{"formula": "rhombohedral ordered Mg₀.₂Zn₀.₈Te", "sg": "R3m", "xc": "HSE06+D3", "net spin moment [μ_B/atom]": 0.00}
{"formula": "MAB phase manganese aluminum boride", "case": "(111) facet", "xc": "r²SCAN", "γ_surf [J/m2]": 2.07}
{"formula": "cubic CuScGe", "sg": "F4̄3m", "xc": "r²SCAN", "V/N [Å³ per atom]": 17.2}
{"formula": "tetragonal ZnCdGe₂As₄", "sg": "I4̄2m", "xc": "r²SCAN+rVV10", "B0 [GPa]": 67}
{"formula": "Mg3IrO6", "sg": "R3", "xc": "r²SCAN", "V/N [Å³ per atom]": 10.4}
{"formula": "FeZrO4", "sg": "C2/c", "xc": "r²SCAN+U", "volumetric mass density [g/cm^3]": 5.60}
{"formula": "orthorhombic Mo₂Hf₄La", "sg": "Immm", "xc": "r²SCAN", "remark": "the magnetic order is undecided", "net spin moment [μ_B/atom]": 0.14}
{"formula": "monoclinic Ir₂O₅", "sg": "C2/c", "xc": "r²SCAN+rVV10", "volumetric mass density [g/cm^3]": 10.53, "cohesive energy [eV/atom]": 5.00, "density of states at the Fermi energy [per eV per atom]": 0.391}
{"formula": "rhombohedral CPN₃", "sg": "R3̄m", "xc": "r²SCAN+rVV10", "V/N [Å³ per atom]": 12.8}
{"formula": "monoclinic chromium thiophosphate (CrPS₄)", "sg": "C2/m", "experiment": "optical gap = 1.4 eV (optical absorption edge)", "xc": "HSE06", "theoretical Eg [eV]": 2.21}
{"formula": "rhombohedral CoNiLa₂O₆", "sg": "R3̄", "xc": "r²SCAN", "B0 [GPa]": 184}
{"formula": "cubic NiFeTi₂", "sg": "Fm3̄m", "xc": "r²SCAN", "net spin moment [μ_B/atom]": 0.27}
{"formula": "monoclinic NaTlRhMo₂O₁₅P₃", "sg": "P2₁/m", "xc": "r²SCAN+U", "net spin moment [μ_B/atom]": 0.00}
{"formula": "monoclinic ZrPrCl₇", "sg": "C2/m", "xc": "r²SCAN+rVV10", "remark": "4f moments left out", "net spin moment [μ_B/atom]": 0.00}
{"formula": "Zn3O2S", "sg": "P21", "xc": "r²SCAN+rVV10", "volumetric mass density [g/cm^3]": 5.20, "energy relative to competing phases [meV/atom]": 52, "cohesive energy [eV/atom]": 3.69}
{"formula": "SrFeAsO", "sg": "Imm2", "xc": "r²SCAN", "enthalpy of formation [eV/atom]": -1.56}